Simulation summary

Formula  Symmetry  Method  Result  experimental value
monoclinic zinc diarsenide  -  r2SCANh  unit-cell parameter a 9.264 Å; b-axis length 7.692 Å; lattice constant c 8.003 Å; unit-cell angle β 102.47 deg  a = 9.287, b = 7.691, c = 8.01 Å (X-ray diffraction, on the paper's own axes)
cadmium monoantimonide  Pbca  vdW-DF-cx  unit-cell parameter a 6.483 Å; b-axis length 8.260 Å; lattice constant c 8.558 Å  a = 6.47 Å (300 K, on the paper's own axes)
TmZn  Pm-3m  B3LYP  unit-cell parameter a 3.551 Å  a = 3.516 Å (CsCl type, 298 K)
C40 tantalum disilicide  -  vdW-DF2  unit-cell parameter a 4.921 Å; lattice constant c 6.672 Å  a = 4.778, c = 6.558 Å (CrSi2 type)
zinc-blende GaSb  F-43m  r2SCAN  unit-cell parameter a 6.131 Å  a = 6.095 Å (zincblende, 77 K)
NdB4  P4/mbm  r2SCAN+D4  unit-cell parameter a 7.219 Å; lattice constant c 4.107 Å  a = 7.217, c = 4.102 Å (tetragonal)
spinel zinc iron oxide  -  r2SCAN+U  unit-cell parameter a 8.449 Å  a = 8.42 Å (H1_1 (spinel type), diffraction)
HoPt2  Fd-3m  optB86b-vdW  unit-cell parameter a 7.615 Å  a = 7.591 Å (diffraction)